{"compound": "Li3MgBeAl7Sb4Te8", "space_group": "No. 1", "method": "HSE06", "computed E_gap [eV]": 2.03}
{"compound": "Mg2NiH4", "space_group": "No. 15", "observed": "band gap = 1.68 eV (low-temperature monoclinic, powder, resistivity and reflection)", "method": "HSE06", "computed E_gap [eV]": 2.52}
{"compound": "Ga4NbO8", "space_group": "C2/m", "method": "r2SCAN", "computed E_gap [eV]": 0.33}
{"compound": "51R-SiC", "observed": "SiC (4H, P63mc): band gap = 3.26 eV (below 5 K)", "method": "HSE06", "computed E_gap [eV]": 2.93}
{"compound": "Ba6BiAl(BO3)6", "space_group": "R-3", "method": "HSE06", "computed E_gap [eV]": 5.33}
{"compound": "AgCuAl2Te4", "space_group": "No. 82", "method": "HSE06", "computed E_gap [eV]": 2.07}
{"compound": "ordered Ba0.5Ca0.5O", "space_group": "No. 62", "method": "HSE06", "computed E_gap [eV]": 4.26}
{"compound": "Cs2AgVSe4", "space_group": "No. 70", "method": "r2SCAN+rVV10", "computed E_gap [eV]": 1.33}
{"compound": "Ba14RhAg13Sb13H", "space_group": "P-6", "method": "HSEsol", "computed E_gap [eV]": 0.42}
{"compound": "LiCuTe", "space_group": "No. 216", "method": "r2SCAN+rVV10", "computed E_gap [eV]": 1.55}
{"compound": "GaP4N7", "space_group": "C2/c", "method": "HSE06", "computed E_gap [eV]": 4.26}
{"compound": "CaSbAsO6", "space_group": "No. 149", "method": "r2SCAN+rVV10", "computed E_gap [eV]": 3.92}
{"compound": "Pt2SnGe", "space_group": "Pmmn", "method": "r2SCAN", "computed E_gap [eV]": 0.00}
{"compound": "K2Sr14Ge3Te9", "space_group": "No. 3", "method": "HSE06", "computed E_gap [eV]": 1.42}
{"compound": "Ag3SBr", "space_group": "No. 63", "observed": "Ag3SBr (cubic anti-perovskite, Pm-3m): band gap = 0.97 eV (film, photothermal deflection spectroscopy)", "method": "DD-r2SCANH with spin-orbit coupling", "computed E_gap [eV]": 1.75}
{"compound": "Si2ON2", "space_group": "No. 44", "method": "HSE06", "computed E_gap [eV]": 6.41}
{"compound": "SrCaHf2O6", "space_group": "No. 146", "method": "evGW0", "computed E_gap [eV]": 7.06}
{"compound": "Nd2Hf2O7", "space_group": "Fd-3m", "observed": "band gap = 5.0 eV (single crystal, ultraviolet absorption)", "method": "HSE06", "remark": "4f levels left out", "computed E_gap [eV]": 5.52}
{"compound": "CaCeTiN3", "space_group": "No. 15", "method": "HSE06", "computed E_gap [eV]": 1.94}
{"compound": "SiTeS", "space_group": "P-1", "method": "G0W0 with spin-orbit coupling", "computed E_gap [eV]": 3.17}
{"compound": "Ni2CuAl", "space_group": "No. 225", "method": "r2SCAN", "computed E_gap [eV]": 0.00}
{"compound": "SrBe2As2", "space_group": "No. 139", "method": "r2SCAN", "computed E_gap [eV]": 0.97}
{"compound": "ordered BeTe0.5Se0.5", "space_group": "No. 29", "method": "HSE06", "computed E_gap [eV]": 3.28}
{"compound": "Hf4InN", "space_group": "No. 10", "method": "r2SCAN", "computed E_gap [eV]": 0.00}
{"compound": "Lu2WO6", "space_group": "No. 13", "method": "r2SCANh", "computed E_gap [eV]": 4.48}
{"compound": "Y3AlO6", "space_group": "R-3", "method": "r2SCAN", "computed E_gap [eV]": 5.27}
{"compound": "Mg4HfSn4GeF30", "space_group": "No. 1", "method": "HSE06", "computed E_gap [eV]": 4.78}
{"compound": "HgGeSe", "space_group": "No. 11", "method": "r2SCAN+rVV10", "computed E_gap [eV]": 0.00}
{"compound": "CdGeI4", "space_group": "No. 164", "method": "G0W0 with spin-orbit coupling", "computed E_gap [eV]": 2.86}
{"compound": "La23GdCu7MnO48", "space_group": "No. 8", "method": "r2SCAN+U", "computed E_gap [eV]": 1.12}
{"compound": "ZnSnAs2", "space_group": "P-4m2", "observed": "ZnSnAs2 (chalcopyrite, I-42d): band gap = 0.73 eV (300 K)", "method": "HSE06", "computed E_gap [eV]": 0.53}
{"compound": "Ba8Sr8Ca7GdMo8O47N", "space_group": "No. 1", "method": "r2SCAN", "computed E_gap [eV]": 2.24}